{"formula": "Al₃As₂Sb", "sg": "No. 156", "xc": "SevenNet-l3i5 (machine-learned potential)", "remark": "without LO-TO splitting", "highest zone-center phonon frequency [cm⁻¹]": 348}
{"formula": "Sn₄BNS₂", "sg": "No. 164", "xc": "DFT (PBE)", "remark": "doubtful: it includes the strain energy of another functional's geometry", "formation energy [eV per atom]": 0.31}
{"formula": "AlB₂N₃", "sg": "No. 186", "case": "+1% biaxial strain in the (0001) plane", "xc": "GW (G₀W₀@PBEsol)", "theoretical smallest direct gap [eV]": 6.834}
{"formula": "Ba2LaSbO6", "sg": "R-3", "case": "+1% biaxial strain in the (0001) plane", "xc": "PBE0@PBE", "theoretical smallest direct gap [eV]": 6.320}
{"formula": "LaScSi₂O₇", "sg": "No. 5", "xc": "hybrid DFT (HSE06)", "theoretical band gap [eV]": 6.51}
{"formula": "zincblende gallium bismide", "sg": "No. 216", "xc": "DFT (PBEsol)", "volume [Å³ per atom]": 31.7}
{"formula": "Ni₂Co₃Al₃", "sg": "No. 99", "xc": "MACE-MPA-0 (machine-learned potential)", "lowest optical phonon at the zone centre (negative if imaginary) [cm⁻¹]": 108.8}
{"formula": "Cs₂PbO₃", "sg": "No. 63", "xc": "DFT (PBEsol)", "volume [Å³ per atom]": 22.1}
{"formula": "Pt₄SSe₇", "sg": "No. 156", "xc": "DFT (PBEsol)", "theoretical band gap [eV]": 0.00}
{"formula": "epsilon-FeSi", "sg": "P213", "case": "+1% biaxial strain in the (111) plane", "measured": "unstrained FeSi (cubic B20, P213): band gap = 0.07 eV (single crystal, infrared reflectivity)", "xc": "GW (G₀W₀@PBE)", "remark": "doubtful: the k-points may have missed a band edge, or a crossing of bands", "theoretical band gap [eV]": 0.19}
{"formula": "matlockite-type BaFBr", "sg": "No. 129", "measured": "a = 4.508 Å, density = 4.96 g/cm³ (291 K)", "xc": "DFT (PBE)", "lattice constant a [Å]": 4.538, "lattice constant c [Å]": 7.591, "density [g/cm³]": 5.019, "mean distance to the nearest neighbour [Å]": 2.939}
{"formula": "Ni₂GeSi", "sg": "No. 11", "case": "-2% biaxial strain in the (001) plane", "xc": "DFT-LDA", "theoretical band gap [eV]": 0.00}
{"formula": "beta′-AgZn", "measured": "volume = 15.72 Å³/atom (diffraction)", "xc": "DFT (PBE)", "volume [Å³ per atom]": 16.1}
{"formula": "Sn₂Si₃", "sg": "No. 44", "case": "+2.25% shear strain between [100] and [001]", "xc": "DFT (PBE)", "density of states within about 0.2 eV of the Fermi level [states/eV per atom]": 0.075, "energy relative to the unstrained cell [meV/atom]": 1.862, "shear stress [GPa]": 1.003}
{"formula": "L12 AgPt₃", "sg": "No. 221", "case": "-4.5% uniaxial strain along [001], other dimensions held", "xc": "PW91", "density of states within about 0.2 eV of the Fermi level [states/eV per atom]": 0.864, "mean Fermi velocity [10⁵ m/s]": 4.402}
{"formula": "B20 cobalt monosilicide", "case": "+1% biaxial strain in the (111) plane", "xc": "DFT (PBE)", "energy relative to the unstrained cell [meV/atom]": 2.641, "mean in-plane stress, positive in tension [GPa]": 4.009}
{"formula": "manganese monotelluride", "sg": "No. 194", "case": "-1.5% biaxial strain in the (0001) plane, other dimensions held", "xc": "DFT (PBEsol)", "net magnetic moment [μB per atom]": 0.00}
{"formula": "CoCu", "sg": "No. 187", "xc": "DFT-LDA", "volume [Å³ per atom]": 10.5}
{"formula": "FeBC", "sg": "No. 187", "xc": "DFT (PBEsol)", "density of states within about 0.2 eV of the Fermi level [states/eV per atom]": 0.336, "mean Fermi velocity [10⁵ m/s]": 3.870, "spin polarisation near the Fermi level [%]": -65.90, "largest spin moment on one atom [μB]": 2.630}
{"formula": "Na₂Ge₂Se₅", "sg": "No. 63", "case": "-2.4% uniaxial strain along [010], other dimensions held", "xc": "DFT (PBE)", "theoretical smallest direct gap [eV]": 1.562}
{"formula": "chromium germanium tritelluride", "case": "2D sheet", "xc": "RPBE", "electron affinity [eV]": 4.47}
{"formula": "MgSiAs2O8", "sg": "Amm2", "case": "-1% uniaxial strain along [010]", "xc": "TASK", "remark": "doubtful", "hole mass (harmonic mean over directions) [m_e]": 2.928}
{"formula": "AuCuSn₈", "sg": "No. 21", "case": "-2.4% biaxial strain in the (100) plane", "xc": "DFT (PBE)", "longest distance from Cu to its first shell of neighbours [Å]": 2.835, "strain normal to the (100) plane [%]": 1.835}
{"formula": "Janus SnSSe", "case": "+3.6% uniaxial strain along [11-20]", "xc": "PBE+D3(BJ)", "remark": "doubtful", "static dielectric constant": 20.0}